Calculated properties

Experimentally, Er2BaTe4 (Pnma) has a volume of 34.43 Å³/atom (diffraction). r²SCAN+rVV10 predicts that orthorhombic Er2BaTe4 in Pnma has a volume of 34.5 Å³ per atom.
r²SCAN predicts that Sr2CuTeS5 in Cmc21 has a volume of 23.4 Å³ per atom.
r²SCAN gives triclinic Au2Pt5Pd5 in P-1 a volume of 15.5 Å³ per atom.
r²SCAN gives Hf2VIr3 in R-3m a volume of 16.3 Å³ per atom.
r²SCAN gives AgAu2Al2 in P4/mbm a volume of 17.0 Å³ per atom.
r²SCAN gives orthorhombic Sn2Nb3Ti3 in Pmm2 a volume of 18.4 Å³ per atom.
r²SCAN+U predicts that rhombohedral VTaMg2O6 in R3 has a volume of 10.6 Å³ per atom.
r²SCAN+rVV10 gives orthorhombic Bi2La3Sb in Immm a volume of 35.8 Å³ per atom.
r²SCAN gives orthorhombic Al2Ir in Cmcm a volume of 15.1 Å³ per atom.
In experiments on Au2Nb3 (I4/mmm), the volume is 17.34 Å³/atom (diffraction). r²SCAN predicts that tetragonal Au2Nb3 in I4/mmm has a volume of 17.5 Å³ per atom.
r²SCAN+rVV10 predicts that monoclinic Au2BaSb2 in P2_1/m has a volume of 26.3 Å³ per atom.
r²SCAN predicts that tetragonal Ga3Pt4PdY2 in P-4m2 has a volume of 18.3 Å³ per atom.
r²SCAN+rVV10 predicts that cubic GaGd3Cl3 in Pm-3m has a volume of 25.8 Å³ per atom.
r²SCAN gives orthorhombic InZn2Ca in Pmma a volume of 20.9 Å³ per atom.
r²SCAN gives orthorhombic ZrHf6Mg in Amm2 a volume of 22.3 Å³ per atom.
r²SCAN+rVV10 gives rhombohedral SrBaTeS in R3m a volume of 34.6 Å³ per atom.
r²SCAN gives orthorhombic AmCu2Sr2TlO7 in Pmm2 a volume of 13.6 Å³ per atom.
r²SCAN+rVV10 gives MgCd2I6 in C2/m a volume of 35.5 Å³ per atom.
r²SCAN gives tetragonal AlMoIr2 in P4/mmm a volume of 14.1 Å³ per atom.
r²SCAN predicts that tetragonal Zn5Sc3 in I4/mmm has a volume of 17.0 Å³ per atom.
r²SCAN predicts that La2AlGe3 in Pmm2 has a volume of 23.9 Å³ per atom.
r²SCAN predicts that triclinic BaMg2B2O6 in P-1 has a volume of 13.7 Å³ per atom.
r²SCAN+U gives rhombohedral CeLi2KBr6 in R3 a volume of 30.5 Å³ per atom.
r²SCAN gives tetragonal ZnSr2Ba2 in I4/mmm a volume of 49.2 Å³ per atom.
r²SCAN predicts that rhombohedral FeMnW in R-3m has a volume of 12.7 Å³ per atom.
r²SCAN+rVV10 gives tetragonal Ba10Sb4O3 in I4/mmm a volume of 33.0 Å³ per atom.
r²SCAN gives monoclinic GaAu5Pd4 in C2/m a volume of 16.2 Å³ per atom.
r²SCAN+rVV10 gives rhombohedral As2SeS2 in R-3m a volume of 21.3 Å³ per atom.
r²SCAN gives orthorhombic Ga6Ru5Sc in Immm a volume of 14.1 Å³ per atom.
r²SCAN gives triclinic Au3PtPd2 in P-1 a volume of 16.2 Å³ per atom.
r²SCAN+rVV10 predicts that triclinic AuAg2TlBr6 in P1 has a volume of 30.4 Å³ per atom.
r²SCAN gives monoclinic IrK2Cs2O6 in C2/m a volume of 20.4 Å³ per atom.